DFT (r2SCAN) gives a (121) slab of Al$_{2}$Pr$_{2}$Ge (space group Immm, No. 71) an electron work function of 3.32 eV.
DFT (r2SCAN) predicts that clinopyroxene cobalt metagermanate has a bulk modulus of 135 GPa.
hybrid DFT (HSE06) predicts that Cd3ZnS4 (space group P-43m) has a computed E$_{g}$ (direct) of 2.31 eV, a ρ$_{calc}$ of 4.59 g/cm³ and an energy relative to the most stable decomposition products of 13 meV/atom.
DFT (r2SCAN) gives Ga$_{2}$YGdO$_{6}$ (space group Pmc2$_{1}$, No. 26) an atomic volume of 11.1 A^3/atom.
DFT (r2SCAN) gives a (110) slab of RhFeNb$_{6}$ (space group Pm-3, No. 200) an electron work function of 3.55 eV.
DFT (r2SCAN) predicts that NiY$_{2}$ (space group C2/m, No. 12) (remark: the magnetic order is undecided) has a largest atom-resolved magnetic moment of 0.09 Bohr magnetons, a magnetization of 0.09 T and an absolute spin polarisation at the Fermi level of 27 %.
When BaCuScS3 (Cmcm) is measured, the band gap is 2.06 eV (powder, diffuse reflection spectroscopy). hybrid DFT (HSE06) gives BaCuScS3 (space group Cmcm) a computed E$_{g}$ (direct) of 2.04 eV, a computed band gap in the presence of spin-orbit coupling of 1.80 eV, a ρ$_{calc}$ of 4.43 g/cm³ and an energy relative to the most stable decomposition products of -58 meV/atom.
DFT (r2SCAN) gives Al$_{3}$Co (space group P6$_{3}$/mmc, No. 194) a bulk modulus of 140 GPa.
DD-RSH-CAM with spin-orbit coupling gives TaCuO$_{3}$ (space group R-3c, No. 167) a computed energy by which the lowest direct gap exceeds the band gap with the DD-RSH-CAM functional of 0.03 eV.
G₀W₀@r2SCAN gives MgSiAsP (space group I2$_{1}$2$_{1}$2$_{1}$, No. 24) (start: r²SCAN) a minimum direct band gap E$_{g}$ (G0W0 on r2SCAN) of 2.24 eV and an E$_{g}$,dir − E$_{g}$ (G0W0 on r2SCAN) of 0.00 eV.
derived from HSE06, and from the study of self-trapping (r2SCAN, with the carrier's self-interaction removed), with any spin-orbit correction predicts that Ti3GeO8 (space group P2/m) has a computed band gap (including any spin-orbit correction) minus the self-trapped hole level depth of 2.29 eV.
G0W0 with the Bethe-Salpeter equation (from r2SCAN) gives Cs2Li2TiO4 (space group P-1) a G0W0-BSE energy of the first direct exciton of 5.29 eV and a computed exciton binding energy included in the optical gap of 1.34 eV.
DFT (PBEsol) predicts that HfSc (space group P-6m2, No. 187) has an elastic shear modulus of 50 GPa and a Young's modulus of 126 GPa.
DFT (r2SCAN) gives PdAg$_{6}$F$_{12}$ (space group R-3, No. 148) a largest atom-resolved magnetic moment of 0.23 Bohr magnetons, a magnetization of 0.08 T, an absolute spin polarisation at the Fermi level of 100 % and an energy of the lowest non-ferromagnetic order relative to the ferromagnetic state of 6 meV per magnetic atom.
Measurements on Cu3(AsO4)2 (lammerite, P21/c) find a density of 5.263 g/cm³ (X-ray density from cell). DFT (r2SCAN) predicts that copper arsenate (space group P-1, No. 2) has a ρ$_{calc}$ of 5.04 g/cm³ and a cohesive energy per atom of 4.17 eV per atom.
r2SCAN+rVV10 gives Zr$_{3}$TeCl$_{7}$ (space group P3m1, No. 156) a bulk modulus of 16 GPa.